Simulation summary

## GeTe in Ibam, sheet, 2 layers
rev-vdW-DF2 results
ionization potential: 4.9 eV

## orthorhombic AlIn2PSb2 (010) surface in Imm2, #44, film thickness 8.8 Å
PBE results
ionization potential: 4.5 eV

## CuPt-type In0.5Al0.5P (11-20) surface, film thickness 12.1 Å
rVV10 results
ionization potential: 5.6 eV

## MgCdSSe in P3m1, (11-20) surface, 6.3 Å film
BLYP results
ionization potential: 5.9 eV

## orthorhombic GeSi5 (100) surface in Imm2, #44, hydrogen-terminated film, 7.8 Å thick
SCAN results
ionization potential: 4.9 eV

## LaCuOSe in P4/nmm, (100) surface, 8.0 Å film
revTPSS results
ionization potential: 3.6 eV

## ordered AlTe0.25Se0.25S0.5, neutral Se vacancy defect in a sheet, supercell size: 32 atoms
r²SCAN results
remark: doubtful
ionization potential: 5.5 eV

## rhombohedral BiSSbTe2 in R3m, #160, nanosheet, N = 3 layers
PBE+D3(BJ) results
remark: doubtful
ionization potential: 4.1 eV

## orthorhombic I2Sr (100) surface in Pnma, #62, film thickness 18.9 Å
PBE results
ionization potential: 6.3 eV

## cuprite (Cu2O), (111) surface plane, film thickness 12.2 Å
LDA results
ionization potential: 4.8 eV
expt.: ionisation energy 5.78 eV ((111) face, 90 K, 6 eV laser photoemission)

## BiSbSe2Te in R3m, sheet, 2 layers
PBE+D3(BJ) results
ionization potential: 5.3 eV

## ferroelectric LiNbO3 (11-20) surface in R3c, #161, film thickness 10.3 Å
PBE results
ionization potential: 6.9 eV

## trigonal HfO2 in P-3m1, #164, nanosheet, N = 3 layers
LDA results
ionization potential: 8.2 eV

## trigonal ordered Ge0.5SiSn0.5C (11-20) surface in P3m1, #156, film thickness 7.0 Å
PBEsol results
ionization potential: 4.4 eV

## Cd3Br4Cl2 in P-1, sheet, 1 layer
r2SCAN+D3(BJ) results
ionization potential: 7.7 eV

## trigonal ordered ZnS0.5Se0.5 (11-20) surface in P3m1, #156, film thickness 3.9 Å
r²SCAN results
ionization potential: 6.4 eV

## CsNa2BO3 in Pmmn, (100) surface, 8.8 Å film
PBE+D3(BJ) results
ionization potential: 4.0 eV

## AlN in F-43m, (110) surface, 6.2 Å film
PBEsol results
ionization potential: 5.8 eV
expt.: AlN (P63mc): ionisation energy 9.5 eV (air-exposed epitaxial film, unchanged after sputter and anneal, synchrotron ARUPS)

## InSe, nanosheet
PBE results
ionization potential: 5.4 eV

## monoclinic ordered Sn0.5Ge0.5O2 (001) surface in P21/c, #14, film thickness 5.1 Å
PBE results
ionization potential: 7.4 eV

## wurtzite BeO in P63mc, (11-20) surface, 8.1 Å film
PBE results
ionization potential: 7.1 eV

## InAlPAs in R3m, (11-20) surface, 8.2 Å film
r²SCAN results
ionization potential: 5.6 eV

## orthorhombic Hf2MgO5 (001) surface in Cmcm, #63, film thickness 5.2 Å
PBE results
ionization potential: 5.5 eV

## BN, sheet
r²SCAN results
ionization potential: 6.0 eV

## monoclinic AgNaO4Sc2 (010) surface in C2/m, #12, film thickness 4.8 Å
PBEsol results
ionization potential: 3.9 eV

## rocksalt PbSe (110) surface in Fm-3m, #225, film thickness 4.3 Å
PBEsol results
ionization potential: 4.8 eV

## Ruddlesden-Popper Ba2ZrO4 in I4/mmm, (001) surface, 6.7 Å film
vdW-DF-cx results
ionization potential: 3.2 eV

## vacancy-ordered double perovskite Br6Rb2Sn (111) surface, film thickness 18.4 Å
PW91 results
ionization potential: 6.2 eV

## monoclinic BiSbTe3 in P2/m, #10, nanosheet, 1-layer-thick film
r2SCAN+D4 results
ionization potential: 5.2 eV

## rhombohedral ordered Cd0.4Zn0.6S0.6Se0.4 (11-20) surface in R3m, #160, film thickness 5.9 Å
PBE results
ionization potential: 5.9 eV

## tetragonal InLiO2 (001) surface, film thickness 7.0 Å
PBE results
ionization potential: 5.3 eV

## beta-Ge3N4 (0001) surface in P63/m, #176, film thickness 6.2 Å
HSE06@PBE results
ionization potential: 7.1 eV